First-principles data

- Ta4Ba2Se3S5 (space group Pm): r2SCAN+rVV10 bulk elastic modulus 70 GPa
- iron indium telluride FeIn2Te4 (space group Cm): r2SCAN+rVV10 bulk elastic modulus 30 GPa
- K2NiF4-type ZrBa2O4: r2SCAN bulk elastic modulus 117 GPa
- yttrium platinum germanide YPtGe (space group Pnma): LDA bulk elastic modulus 144 GPa
- iron molybdenum oxide FeMoO3 (space group P-31c): r2SCAN+U bulk elastic modulus 196 GPa
- Cd2Os2O7 (space group Fd-3m): r2SCAN bulk elastic modulus 188 GPa; vs experiment: bulk modulus = 190.4 GPa (pyrochlore, single crystal, 4 K, high-pressure single-crystal X-ray diffraction)
- magnesium chromium arsenide MgCr2As2 (space group P42/nmc): r2SCAN+rVV10 bulk elastic modulus 59 GPa
- Ga2Ru3MnMoTi (space group Cmme): PBEsol bulk elastic modulus 242 GPa
- Fe2AlB2 (space group I41/amd): r2SCAN bulk elastic modulus 233 GPa; vs experiment: Fe2AlB2 (Cmmm): bulk modulus = 162.4 GPa (298 K, mechanical resonance)
- Ti2W8Fe5 intermetallic (space group P42/mnm): r2SCAN bulk elastic modulus 229 GPa
- Re4Mn intermetallic (space group R-3m): r2SCAN bulk elastic modulus 268 GPa
- scandium manganese cobalt silicide ScMn7Co16Si8 (space group Fm-3m): r2SCAN bulk elastic modulus 229 GPa